Computed values

At the SevenNet-0 (machine-learned potential) level, ZrSi5C6 [P3m1] (remark: doubtful: the cell is unstable against strain in DFT) shows a shear modulus (Hill average) of 78.38 GPa, a Young's modulus (Hill average) of 208.4 GPa, an elastic constant C11 of 348.7 GPa, an elastic constant C12 of 133.2 GPa, an elastic constant C13 of 117.0 GPa and an elastic constant C33 of 399.1 GPa.

At the GGA-PBEsol level, tetragonal CdZnTe2 [P-4m2] (same cell size and shape as HgZnTe2) shows a shear modulus (Hill average) of 18.56 GPa, a Young's modulus (Hill average) of 48.86 GPa, an elastic constant C11 of 72.95 GPa, an elastic constant C12 of 22.73 GPa and an elastic constant C13 of 36.72 GPa.

According to MACE-MPA-0 (machine-learned potential), MgSiTa2O8 [P2] has a shear modulus (Hill average) of 90.50 GPa, a Young's modulus (Hill average) of 233.6 GPa, a Poisson's ratio (Hill average) of 0.290, a longitudinal speed of sound in a polycrystal of 6.527 km/s, a transverse speed of sound in a polycrystal of 3.547 km/s and an elastic Debye temperature of 539.2 K.

According to MACE-MPA-0 (machine-learned potential), monoclinic InGaAl2O6 [Cm] has a shear modulus (Hill average) of 45.94 GPa, a Young's modulus (Hill average) of 124.3 GPa, a Poisson's ratio (Hill average) of 0.353, a longitudinal speed of sound in a polycrystal of 6.368 km/s, a transverse speed of sound in a polycrystal of 3.035 km/s and an elastic Debye temperature of 455.1 K.

According to GGA-PBE, trigonal YScGaN3 [P3m1] has a shear modulus (Hill average) of 63.76 GPa, a Young's modulus (Hill average) of 170.9 GPa, an elastic constant C11 of 321.2 GPa, an elastic constant C12 of 130.1 GPa and an elastic constant C13 of 86.81 GPa.

At the MACE-MPA-0 (machine-learned potential) level, trigonal CuAlO2 [P3m1] shows a shear modulus (Hill average) of 35.97 GPa, a Young's modulus (Hill average) of 95.52 GPa, an elastic constant C11 of 192.3 GPa, an elastic constant C12 of 94.42 GPa, an elastic constant C13 of 53.61 GPa and an elastic constant C33 of 103.9 GPa.

According to MACE-MPA-0 (machine-learned potential), rhombohedral Al4NP2As [R3m] has a shear modulus (Hill average) of 35.12 GPa, a Young's modulus (Hill average) of 93.90 GPa, an elastic constant C11 of 134.6 GPa, an elastic constant C12 of 73.18 GPa, an elastic constant C13 of 63.64 GPa and an elastic constant C33 of 204.0 GPa.

At the PET-OMat-S+D3(BJ) (machine-learned potential) level, cubic Cs2PbGeI6 [Fm-3m] shows a shear modulus (Hill average) of 9.72 GPa, a Young's modulus (Hill average) of 25.05 GPa, an elastic constant C11 of 45.46 GPa, an elastic constant C12 of 6.90 GPa, an elastic constant C44 of 5.91 GPa and a Poisson's ratio (Hill average) of 0.289.

Measurements on ZnO (P63mc) find a shear modulus of 44 GPa (wurtzite, ceramic), a Young's modulus of 122 GPa (hexagonal, 293 K, polycrystal average from single-crystal data), a C11 of 209 GPa (bulk), a C12 of 118 GPa (wurtzite, single crystal), a C13 of 104.6 GPa (single crystal) and a C33 of 210.9 GPa (single crystal, 300 K). According to SevenNet-0 (machine-learned potential), ZnO has a shear modulus (Hill average) of 38.38 GPa, a Young's modulus (Hill average) of 105.1 GPa, an elastic constant C11 of 186.4 GPa, an elastic constant C12 of 115.7 GPa, an elastic constant C13 of 98.31 GPa and an elastic constant C33 of 208.5 GPa.

According to SevenNet-0 (machine-learned potential), orthorhombic HfNbTi2O8 [Cmm2] has a shear modulus (Hill average) of 80.42 GPa, a Young's modulus (Hill average) of 212.6 GPa, a Poisson's ratio (Hill average) of 0.322, a longitudinal speed of sound in a polycrystal of 7.214 km/s, a transverse speed of sound in a polycrystal of 3.696 km/s and an elastic Debye temperature of 543.9 K.

According to PET-OMat-S (machine-learned potential), orthorhombic RuCo2Si6 [Immm] has a shear modulus (Hill average) of 39.38 GPa and a Young's modulus (Hill average) of 109.7 GPa.

At the GGA-PBE level, rhombohedral CdZrN2 [R-3m] shows a shear modulus (Hill average) of 55.33 GPa, a Young's modulus (Hill average) of 149.6 GPa, an elastic constant C11 of 352.8 GPa, an elastic constant C12 of 105.8 GPa and an elastic constant C13 of 89.18 GPa.

At the GGA-PBEsol level, Bi2O2S [I4/mmm] shows a shear modulus (Hill average) of 23.51 GPa, a Young's modulus (Hill average) of 65.06 GPa, an elastic constant C11 of 173.0 GPa, an elastic constant C12 of 82.24 GPa and an elastic constant C13 of 47.71 GPa.

According to MACE-MPA-0+D3(BJ) (machine-learned potential), trigonal TlGaSSe [P3m1] has a shear modulus (Hill average) of 15.46 GPa, a Young's modulus (Hill average) of 39.46 GPa, an elastic constant C11 of 66.57 GPa, an elastic constant C12 of 22.91 GPa, an elastic constant C13 of 11.29 GPa and an elastic constant C33 of 47.69 GPa.

At the PET-MAD-S 1.6 (machine-learned potential) level, rhombohedral Zr4VC5 [R-3m] shows a shear modulus (Hill average) of 159.3 GPa, a Young's modulus (Hill average) of 383.9 GPa, an elastic constant C11 of 423.5 GPa, an elastic constant C12 of 120.7 GPa, an elastic constant C13 of 110.5 GPa and an elastic constant C33 of 423.1 GPa.

At the GGA-PBEsol level, orthorhombic BeCd2HgSe4 [Pmm2] shows a shear modulus (Hill average) of 19.50 GPa and a Young's modulus (Hill average) of 52.37 GPa.

According to PET-MAD-S 1.6+D3(BJ) (machine-learned potential), tetragonal Ga4AlSb5 [I-4] has a shear modulus (Hill average) of 28.05 GPa, a Young's modulus (Hill average) of 71.25 GPa, an elastic constant C11 of 83.19 GPa, an elastic constant C12 of 32.58 GPa, an elastic constant C13 of 39.24 GPa and an elastic constant C33 of 76.27 GPa.

According to PET-OMat-S (machine-learned potential), trigonal Pb3GeSn2 [P3m1] has a shear modulus (Hill average) of 10.96 GPa, a Young's modulus (Hill average) of 29.33 GPa, an elastic constant C11 of 47.27 GPa, an elastic constant C12 of 24.35 GPa, an elastic constant C13 of 18.73 GPa and an elastic constant C33 of 53.92 GPa.

At the MACE-MPA-0 (machine-learned potential) level, orthorhombic Co3Fe2Ni [Pmm2] shows a shear modulus (Hill average) of 58.30 GPa and a Young's modulus (Hill average) of 156.3 GPa.

At the MACE-MPA-0 (machine-learned potential) level, orthorhombic Ir4CoCu4Al7 [Cmm2] shows a shear modulus (Hill average) of 68.95 GPa, a Young's modulus (Hill average) of 183.5 GPa, a Poisson's ratio (Hill average) of 0.330, a longitudinal speed of sound in a polycrystal of 5.272 km/s, a transverse speed of sound in a polycrystal of 2.654 km/s and an elastic Debye temperature of 372.4 K.

At the PET-OMat-S (machine-learned potential) level, Heusler TaRu2Al [Fm-3m] shows a shear modulus (Hill average) of 121.5 GPa, a Young's modulus (Hill average) of 310.4 GPa, an elastic constant C11 of 400.5 GPa, an elastic constant C12 of 148.7 GPa, an elastic constant C44 of 118.6 GPa and a Poisson's ratio (Hill average) of 0.278.

At the PET-OMAD-S (machine-learned potential) level, monoclinic Sn2Ge5S7 [C2/m] shows a shear modulus (Hill average) of 28.33 GPa and a Young's modulus (Hill average) of 72.95 GPa.

At the MACE-MPA-0 (machine-learned potential) level, orthorhombic CdInAlO4 [Imma] shows a shear modulus (Hill average) of 56.22 GPa and a Young's modulus (Hill average) of 148.9 GPa.

At the PET-MAD-S 1.6 (machine-learned potential) level, monoclinic NbMoN2 [Cm] shows a shear modulus (Hill average) of 183.2 GPa and a Young's modulus (Hill average) of 453.4 GPa.